At the DFT (r2SCAN) level, Sc1 Si1 (Cmcm, No. 63) shows an average volume per atom of 18.1 Å3/atom. According to r²SCAN+U, F16 La16 Ni7 O24 V1 (P1, No. 1) has an average volume per atom of 13.6 Å3/atom. According to r²SCAN+rVV10, In2 N3 W2 (P-6m2, No. 187) has an average volume per atom of 13.5 Å3/atom. According to DFT (r2SCAN), Al6 Ba3 F2 In8 O35 Si6 (C2, No. 5) has an average volume per atom of 13.8 Å3/atom. According to DFT (PBEsol), Mo4CrAs4 (I4/m) has an average volume per atom of 16.1 Å3/atom. According to r²SCAN+rVV10, As4 K5 (P2_1/c, No. 14) has an average volume per atom of 34.2 Å3/atom. At the DFT (r2SCAN) level, Cu3 Li1 O8 P4 Y8 (P-3m1, No. 164) shows an average volume per atom of 15.3 Å3/atom. At the DFT (r2SCAN) level, As1 Ga1 shows an average volume per atom of 22.7 Å3/atom. Experiment gives it a volume of 22.59 Å³/atom (diffraction). According to r²SCAN+rVV10, Mn1 Se12 V1 W4 (P1, No. 1) has an average volume per atom of 20.9 Å3/atom. According to hybrid DFT (HSE06), As1 Cu2 Li1 S4 (I-4, No. 82) has an average volume per atom of 18.9 Å3/atom. At the DFT (r2SCAN) level, Ho3 Tl4 (R-3, No. 148) shows an average volume per atom of 26.3 Å3/atom. At the DFT (r2SCAN) level, O4 Pt1 Zn2 (P4_122, No. 91) shows an average volume per atom of 11.2 Å3/atom.